Calculated properties

Crystal & Symmetry & System & Theory & Remark & Work function [eV] & experiment \\
\hline
Sc3CuAl2 & P4/mmm & (101) surface, 15.3 Å film & HISS & - & 3.72 & - \\
CaPt$_{3}$P (100) & I4mm & 4.0 Å thick layer & r²SCAN+SOC & - & 3.81 & - \\
Ni$_{2}$CuSb & - & (110) thin film, approximately 10 Å thick & PBEsol & - & 4.71 & - \\
CaIn$_{2}$Ga$_{2}$ (100) & I4/mmm & 6.8 Å thick layer & mTASK & - & 3.80 & - \\
IrCoCuAl & - & (110) thin film, approximately 8 Å thick & r2SCAN & doubtful & 4.85 & - \\
WSnS2Te2 & Cm & sheet, 2 layers & r²SCAN+rVV10 & doubtful & 5.43 & - \\
ordered Pt$_{3}$Ge$_{1.5}$Si$_{0.5}$ (010) & Amm2 & 5.2 Å thick layer & r2SCAN & - & 5.14 & - \\
Ba$_{2}$IrPdIn$_{4}$ (010) & Amm2 & 4.5 Å thick layer & PBEsol & - & 2.80 & - \\
Hf$_{5}$Co$_{4}$Pd (110) & P4/mmm & 8.8 Å thick layer & HSE06 & - & 4.02 & - \\
Au3Sb2 & - & (0001) film, about 8 Å thick, with Pt for the outermost Au & PBEsol & - & 4.75 & - \\
RuRhCoAl3 & P3m1 & (11-20) surface, 6.2 Å film & r2SCAN & - & 4.77 & - \\
Sr$_{5}$Sn$_{2}$ & - & (001) thin film, approximately 8 Å thick & PBEsol & - & 2.96 & - \\
Mg$_{2}$ScZn (110) & P4mm & 4.4 Å thick layer & LDA & - & 3.60 & - \\
PtAuCuIn (100) & I-4m2 & 8.0 Å thick layer & PBEsol & - & 4.59 & - \\
TaNi$_{2}$P$_{2}$ & - & (11-20) thin film, film thickness ~15 Å, plane indexed on the ordered lattice & r2SCAN & - & 4.79 & - \\
Ba$_{5}$Sr$_{2}$ & - & (11-20) thin film, approx. thickness: 10 Å, orientation: {110} (parent cubic basis), substitution: K for outermost Ba & HSE06 & - & 2.29 & - \\
TiIr2Ga & I4/mmm & (100) surface, 8.1 Å film & WC & - & 4.56 & - \\
Ti3MoCo2Si3 & Amm2 & (010) surface, 5.4 Å film & optPBE-vdW & - & 4.22 & - \\
PtTe$_{2}$ & P6$_{3}$mc & isolated sheet, 2 ML & r²SCAN+rVV10 & doubtful & 4.37 & PtTe2 (1T, P-3m1): work function = 4.65 eV (single crystal, (001) face, ultraviolet photoelectron spectroscopy) \\
B2 ScAg & Pm-3m & (110) surface, 9.6 Å film & r2SCAN & - & 3.67 & - \\
Nb$_{5}$Cr (010) & Cmmm & 6.7 Å thick layer & HSE06 & doubtful: the k-mesh, or the interpolation on it, may be too coarse & 4.63 & - \\
BaMgAu & - & (101) thin film, film thickness ~12 Å, plane indexed on the ordered lattice & PBEsol & - & 3.43 & - \\
Co$_{2}$Pt$_{3}$Ni$_{4}$ (100) & C2/m & 10.4 Å thick layer & HISS & - & 4.29 & - \\
Zr$_{4}$VCN$_{4}$ (110) & I4mm & 4.5 Å thick layer & r2SCAN & - & 2.69 & - \\
V$_{2}$Ru & - & (0001) thin film, approx. thickness: 13 Å, orientation: {111} (parent cubic basis), substitution: Ta for outermost V & LDA & - & 3.21 & - \\
Sc$_{6}$SeS$_{5}$ (010) & C2/m & 5.5 Å thick layer & PBEsol & - & 2.94 & - \\
EuRu$_{2}$As$_{2}$ & - & (101) thin film, thickness ~8 Å, Si replacing the outermost As atoms & PBEsol & - & 4.69 & - \\
Y2PTe & P63/mmc & (11-20) surface, 8.1 Å film & HSE06 & - & 3.35 & - \\
CaMg2Cu4 & I4/mmm & (100) surface, 9.9 Å film & LDA & - & 4.27 & - \\
Pd$_{2}$P (111) & Fm-3m & 9.8 Å thick layer & AM05 & - & 4.26 & - \\
Cu$_{2}$Sb$_{2}$S$_{5}$ & - & cadmium substitutional on antimony in a sheet, site fraction 1/8 & PBEsol & doubtful & 5.83 & - \\
MgAuZn$_{2}$ (100) & I-4m2 & 12.2 Å thick layer & HSEsol+SOC & - & 4.22 & - \\